Calculated properties

Q: What does HISS give for low-temperature orthorhombic sodium cyanide (space group Pmmn)?
A: The calculated smallest direct gap is 8.003 eV.

Q: What does HSE06 give for In$_{3}$GaPSb$_{3}$ (space group Cm)?
A: The calculated smallest direct gap is 0.377 eV and the hole mass (harmonic mean over directions) is 0.069 m_e.

Task: estimate the HSE06 result for a (11$\bar{2}$0)-oriented surface of CdZn$_{2}$S$_{2}$Se (space group R3m) (film thickness 7.9 Å).
Answer: calculated smallest direct gap 2.951 eV

Q: What does HSE06 give for Ga3Al2P5 (space group C2)?
A: The calculated smallest direct gap is 2.837 eV.

Task: estimate the PBEsol result for a (010) film of CaPb$_{2}$Te$_{3}$ (roughly 10 Å in thickness, outermost Ca sites occupied by Ba).
Answer: calculated smallest direct gap 1.196 eV

Q: What does rVV10 give for a (0 1 0)-oriented surface of Al$_{3}$As$_{2}$Sb (space group Pmn2$_{1}$) (film thickness 12.4 Å)?
A: The calculated smallest direct gap is 1.217 eV.

Q: What does PBEsol give for the (010) surface of Y2ScN3 (space group Immm) (4.8 Å film)?
A: The calculated smallest direct gap is 0.476 eV.

Q: What does PBEsol give for the (010) surface of Ge5Si (space group P21/m) (6.0 Å film, hydrogen-capped)?
A: The calculated smallest direct gap is 1.422 eV.

Task: estimate the HSE06@PBE result for the (100) surface of stishovite (SiO2) (space group P42/mnm) (10.5 Å film).
Answer: calculated smallest direct gap 6.743 eV
In the lab, bulk SiO2 (P42/mnm) shows an optical gap of 8.75 eV (single crystal, 290 K, optical absorption threshold).

Q: What does TM give for Rh2O3(II)-type gallium(III) oxide?
A: The calculated smallest direct gap is 2.852 eV.
As measured, Ga2O3 (β, monoclinic, C2/m) has a smallest direct gap of 4.76 eV.

Task: estimate the N12-SX result for BaCaPb (space group P4/nmm).
Answer: calculated smallest direct gap 0.499 eV

Task: estimate the HSE06 result for a (1 1 0)-oriented surface of KHgTlTe (space group F$\bar{4}$3m) (film thickness 11.3 Å) (remark: doubtful: the cells may differ in a second way, such as a distortion that only some of them made, so their differences needn't come from the stated change).
Answer: calculated smallest direct gap 1.769 eV

Task: estimate the r2SCAN+D3(BJ) result for a (0 1 0)-oriented surface of HfTi$_{2}$SiO$_{8}$ (space group Cmm2) (film thickness 9.7 Å).
Answer: calculated smallest direct gap 1.468 eV

Task: estimate the r²SCAN result for a (0 1 0)-oriented surface of Ca$_{2}$AlGeAs (space group P2$_{1}$/m) (film thickness 4.2 Å).
Answer: calculated smallest direct gap 0.546 eV

Task: estimate the vdW-DF-cx result for lutetium niobate (space group C2/m).
Answer: calculated smallest direct gap 3.678 eV

Task: estimate the PBEsol result for a (1 0 0)-oriented surface of Mg$_{2}$Cd$_{3}$Te$_{5}$ (space group C2) (film thickness 10.2 Å).
Answer: calculated smallest direct gap 1.243 eV
Experimentally, Cd0.6Mg0.4Te (alloy, F-43m) has a band gap of 2.35 eV (film, 5 K).

Task: estimate the optPBE-vdW result for a (10$\bar{1}$0)-oriented surface of strontium telluride (space group P6$_{3}$/mmc) (film thickness 11.9 Å).
Answer: calculated smallest direct gap 1.862 eV
Measurements on bulk SrTe (Fm-3m) find a smallest direct gap of 3.6 eV (optical spectroscopy).

Q: What does GW (G₀W₀@r2SCAN) give for Li2BaGeO4 (space group I-42m)?
A: The calculated smallest direct gap is 6.208 eV.

Q: What does WC give for the (110) surface of KF (space group Pm-3m) (11.2 Å film) (remark: doubtful: the pseudopotential, basis or grid may have caused an error)?
A: The calculated smallest direct gap is 5.739 eV.
When bulk KF (NaCl structure, Fm-3m) is measured, the band gap is 11.0 eV (approximate value).

Q: What does HSE12s give for ZnSb$_{2}$ (space group P4$_{3}$2$_{1}$2)?
A: The calculated smallest direct gap is 1.382 eV.

Task: estimate the HSE06 result for a (11$\bar{2}$0)-oriented surface of Ga$_{5}$P$_{2}$Sb$_{3}$ (space group R3m) (film thickness 8.3 Å).
Answer: calculated smallest direct gap 1.735 eV
Measurements on GaP0.40Sb0.60 (alloy, zinc blende, F-43m) find a band gap of 1.04 eV (film, 300 K, spectroscopic ellipsometry).

Q: What does r2SCAN+D3(BJ) give for a sheet of YFBr$_{2}$ (space group Immm) (3-layer)?
A: The calculated smallest direct gap is 4.182 eV.

Q: What does HSE06 give for a (0 1 0)-oriented surface of Mg$_{2}$AgInS$_{4}$ (space group Cm) (film thickness 6.1 Å)?
A: The calculated smallest direct gap is 2.086 eV.

Task: estimate the HISS+SOC result for the (001) surface of SrTeO4 (space group P2/c) (10.6 Å film).
Answer: calculated smallest direct gap 4.896 eV